r2SCAN+rVV10 predicts that CsSbF6 (space group R-3) has an average volume per atom of 17.1 Å³ per atom. Experiment gives CsSbF6 (R-3) a volume of 18.62 Å³/atom (diffraction).

r²SCAN predicts that double perovskite Sr2AlTaO6 (space group Fm-3m) has an average volume per atom of 11.8 Å³ per atom.

r2SCAN+rVV10 gives Cs<sub>2</sub>MgH<sub>4</sub> (space group Pnma) an average volume per atom of 22.5 Å³ per atom. In experiments on it, the volume is 23.59 Å³/atom (diffraction).

r²SCAN gives LiRuCuSi (space group P4<sub>2</sub>/mmc) an average volume per atom of 11.6 Å³ per atom.

r²SCAN gives Nd<sub>14</sub>Ti<sub>15</sub>O<sub>39</sub>S<sub>12</sub> (space group Pmm2) an average volume per atom of 15.3 Å³ per atom.

r2SCAN+rVV10 gives KSi<sub>2</sub>BO<sub>6</sub> (space group I4<sub>1</sub>/a) an average volume per atom of 12.4 Å³ per atom. Measurements on KSi2BO6 (P212121) find a volume of 12.23 Å³/atom (diffraction).

r²SCAN predicts that CaIn<sub>2</sub>P<sub>2</sub> (space group P-3m1) has an average volume per atom of 25.2 Å³ per atom. When CaIn2P2 (P63/mmc) is measured, the volume is 24.39 Å³/atom (90 K, diffraction).

r²SCAN predicts that LaNiSiH (space group P-6m2) has an average volume per atom of 15.3 Å³ per atom.

PBE gives ScTcC<sub>2</sub> (space group R-3m) an average volume per atom of 10.8 Å³ per atom.

r2SCAN+rVV10 predicts that BaAs (space group Fm-3m) has an average volume per atom of 37.5 Å³ per atom.

r²SCAN gives Tl<sub>2</sub>BaF<sub>4</sub> (space group I4/mmm) an average volume per atom of 21.7 Å³ per atom.

vdW-DF3-opt2 predicts that Zr4PSCl4 (space group P-3m1) has an average volume per atom of 21.1 Å³ per atom.

r²SCAN predicts that Li<sub>2</sub>Fe<sub>3</sub>NiSi<sub>2</sub> (space group P-4m2) (without spin polarization) has an average volume per atom of 10.1 Å³ per atom.

HSE06 gives NaCa<sub>2</sub>AgSb<sub>2</sub> (space group Pmc2<sub>1</sub>) an average volume per atom of 26.8 Å³ per atom.

r2SCAN+rVV10 gives TlMo<sub>2</sub>TcTe<sub>3</sub> (space group P2<sub>1</sub>/m) an average volume per atom of 25.4 Å³ per atom.

r²SCAN gives KAlSi (space group Cmcm) an average volume per atom of 29.2 Å³ per atom.

r2SCAN+rVV10 predicts that K<sub>3</sub>Ba<sub>3</sub>AsP<sub>2</sub> (space group Imm2) has an average volume per atom of 37.3 Å³ per atom.

r²SCAN predicts that YNi2Zn (space group Fm-3m) has an average volume per atom of 15.2 Å³ per atom.

r²SCAN predicts that CdHfF<sub>6</sub> (space group R-3) has an average volume per atom of 17.1 Å³ per atom.

rev-vdW-DF2 gives Hg<sub>3</sub>O<sub>2</sub> (space group P-1) an average volume per atom of 18.6 Å³ per atom.

rev-vdW-DF2 gives rhombohedral antimony tritelluride an average volume per atom of 32.8 Å³ per atom. Experiment gives Sb2Te3 (R-3m) a volume of 31.97 Å³/atom (302 K, diffraction).

PBEsol gives ordered AcHg<sub>0.5</sub>Cd<sub>0.5</sub>Ga<sub>3</sub> (space group P-4m2) an average volume per atom of 22.0 Å³ per atom.

r²SCAN gives LuAlGeO<sub>5</sub> (space group Pbam) an average volume per atom of 10.3 Å³ per atom.

r2SCAN+D4 predicts that NbSeCl<sub>3</sub> (space group P2/c) has an average volume per atom of 25.4 Å³ per atom. As measured, it has a volume of 25.03 Å³/atom (293 K, diffraction).